With r²SCAN+rVV10, we obtain for MnAlCl$_6$ (101) in C2 a surface energy γ of 0.19 J m-2.

With HSE06+D3, we obtain for BN in P63/mmc a volume of 9.5 A^3/atom. As measured, it has a volume of 9.04 Å³/atom (diffraction).

Calculations on ZrNb(PO$_4$)$_3$ in R3c with HSE06 yield a computed band gap of 4.74 eV.

With r2SCAN, we obtain for Ti$_3$IrN (010) in Imma a surface energy γ of 2.52 J m-2.